DFT results

GeSb2SnTe5 (Cm) by DFT-PBE → energy of formation -0.1 eV/atom
Br6SnZn (R3), 2D sheet, 1L by PBE+D3 → cleavage energy 0.2 J/m2
Al2Ga6Te3Se3S2 (Pm) by PBE+D3(BJ) → energy of formation -0.5 eV/atom
NaYF4 (R-3m), (11-20) surface, 7.7 Å film by HSEsol → ionization energy 9.1 eV
CdKSb (P4/nmm) by DFT-PBEsol → volume 31 Å³/atom
Ga3As2Sb (P3m1) by DFT-r2SCAN → lattice constant a 4.121 Å, lattice constant c 20.21 Å
HfNi2Sn2Zr (R3m) by DFT (LDA) → lattice constant a 4.244 Å, lattice constant c 20.80 Å
chromium tantalate (CrTaO4) (Cmmm), (100) surface plane, d_slab = 9.8 Å by PET-OMat-S (machine-learned potential) → surface energy 2.0 J/m2
TaSi2 (Fddd), (001) surface, 10.8 Å film by PET-OMAD-S (machine-learned potential) → surface energy 2.2 J/m2
ClFe2P (P4mm), 2D sheet, 3-layer by rev-vdW-DF2 (remark: doubtful) → work function 3.8 eV
K3ScV2O8 (P-3m1) by DFT-PBE → density 2.920 g/cm³, mean distance to the nearest neighbour 1.969 Å, lattice constant a 5.830 Å, lattice constant c 7.577 Å, mean distance from K to its 7 nearest neighbours 2.955 Å; vs lab value: a = 5.764, c = 7.475 Å (single crystal, 293 K, single-crystal X-ray diffraction)
Te5Se (C2), (100) surface, 17.5 Å film by DFT (LDA) (remark: doubtful: it includes the strain energy of another functional's geometry) → surface energy 0.7 J/m2
SrNi2Ge2 (I4/mmm), (100) surface, 8.3 Å film by DFT-PBE (remark: doubtful: it includes the strain energy of another functional's geometry) → surface energy 1.0 J/m2
ordered MgS0.5Se0.5 (11-20) surface (P3m1), d_slab = 6.2 Å by PBE+D3(BJ) → ionization energy 6.1 eV
MoNbSe8W2 (Pmm2), neutral Mo antisite on the W site (MoW) (site 1 of 2), 24-atom host supercell by PBE+D3(BJ) → mean outward shift of the defect site's first shell of neighbours 0.000 Å, largest shift of a host atom 0.028 Å
AgTa2Sb3 (P-4m2), Mg substituting for Ag, 1 in 4 by DFT-r2SCAN (remark: doubtful: it includes the strain energy of another functional's geometry) → substitution energy -0.6 eV